Calculated properties

ordered Mg0.25Cd0.5Zn0.25Te in P3m1
functional: SevenNet-l3i5 (machine-learned potential)
formation energy from the elements: -0.56 eV atom⁻¹

LaTaO4 in Cmc21
functional: r²SCAN
remark: doubtful: it includes the strain energy of another functional's geometry
formation energy from the elements: -3.56 eV atom⁻¹

Hg4ZnSeTe4 in R3m
functional: PET-OMAD-S (machine-learned potential)
formation energy from the elements: -0.19 eV atom⁻¹

cubic BaF2 in Fm-3m
functional: PBE+D3
formation energy from the elements: -3.92 eV atom⁻¹
expt.: formation enthalpy -4.176 eV/atom (298 K, experimental value from the JANAF tables)

In4C2Ge in R3m
functional: GGA-PBE
remark: doubtful: it includes the strain energy of another functional's geometry
formation energy from the elements: 0.80 eV atom⁻¹

zirconium(III) chloride in P6_3/mcm
functional: PET-OMat-S (machine-learned potential)
remark: doubtful: it includes the strain energy of another functional's geometry
formation energy from the elements: -1.94 eV atom⁻¹
expt.: ZrCl3 (trigonal, P-3m1): formation enthalpy -714.2 kJ/mol (298 K)

NaMnRuO4 in P4_322
functional: PBE+U
formation energy from the elements: -1.75 eV atom⁻¹

LiMn3Ni4O12 in Im-3
functional: PBE+U
formation energy from the elements: -1.33 eV atom⁻¹

AuCdSi in Fmmm
functional: AM05
remark: doubtful: it includes the strain energy of another functional's geometry
formation energy from the elements: 0.13 eV atom⁻¹

ordered Hf0.5Zr0.5Se2 in R-3m
functional: AM05
remark: doubtful: it includes the strain energy of another functional's geometry
formation energy from the elements: -1.03 eV atom⁻¹

MgCu3S2Se2 in P3m1
functional: DFT-LDA
formation energy from the elements: -0.40 eV atom⁻¹

TaMo2ReS8 in P2/m
functional: DFT-LDA
remark: doubtful: it includes the strain energy of another functional's geometry
formation energy from the elements: -0.81 eV atom⁻¹